DFT results

CuLiNaPS4 in I-4, No. 82, -1.6% biaxial strain in the (001) plane by MGGAC => calculated E_gap 2.56 eV
Al9CuRu2 in P-3m1, No. 164 by HSE => calculated E_gap 0.00 eV
Li2NaS7Se2 in Imm2, No. 44 by HSE => calculated E_gap 0.00 eV
AsIn4N2Sb in Pmm2, No. 25 by HSE => calculated E_gap 0.00 eV
Mg2Zn2S3Te in P3m1, on the lattice of Cd2Zn2S3Te by r²SCANh => calculated E_gap 1.12 eV
B4P3Sb in Amm2, No. 38 by HSE => calculated E_gap 1.09 eV
Cs3I2N6Rb in P4, No. 75 by GGA-PBEsol => calculated E_gap 4.19 eV
S2SeTe2Zn5 in R3m, No. 160 by HSE => calculated E_gap 1.34 eV
AlAs3In3Sb in Pmm2, No. 25, at 1 GPa by HSE => calculated E_gap 0.57 eV
cubic SZn, -3% uniaxial strain along [001] by SCAN+rVV10 => calculated E_gap 2.63 eV [experiment: unstrained SZn (sphalerite, F-43m): band gap 3.6 eV (at Γ)]
ordered Mg0.125Cd0.875Te in P3m1, No. 156 by GW (G0W0@r²SCAN) => calculated E_gap 1.94 eV
HfN2Nb in P-3m1, No. 164, 2 + 2 superlattice by HSE => calculated E_gap 0.00 eV
2H-CuO2Sc, -1% uniaxial strain along [0001] by LDA => calculated E_gap 2.36 eV [experiment: unstrained CuO2Sc (phase not stated): optical gap 3.3 eV]
ordered Mg0.8Zn0.2O in R-3m, No. 166, -0.8% biaxial strain in the (0001) plane by r²SCANh => calculated E_gap 5.22 eV
Ag3NaS4Zr in P-43m, No. 215 by r²SCAN+rVV10 => calculated E_gap 1.72 eV
BaMgSe4Ti in P4/nbm, No. 125 by DD-r²SCANH => calculated E_gap 3.52 eV
InO4Ta in C2/m, No. 12, +0.75% uniaxial strain along [010] by HSE => calculated E_gap 5.18 eV
Sc2SnSiO7 in Cm, on the lattice of Sc2SnGeO7 by HSE => calculated E_gap 5.61 eV
WSeS in P-6m2, 2 + 2 superlattice by HISS+SOC => calculated E_gap 0.95 eV [experiment: WSeS (P3m1): optical gap 1.9 eV (film, 1 layer, 0 K, photoluminescence)]
CaRhZn5 in P4/mmm by HSE => calculated E_gap 0.00 eV
HfTa3Pd2Si4 in Cm by optB88-vdW => calculated E_gap 0.00 eV
ordered In0.5Sc0.5N in I-42d, No. 122 by DD-RSH-CAM => calculated E_gap 3.10 eV
MoSnO2 in C2/m by HSE => calculated E_gap 0.00 eV
ordered Sn0.5Si0.5O2 in I-4, No. 82 by LDA => calculated E_gap 3.48 eV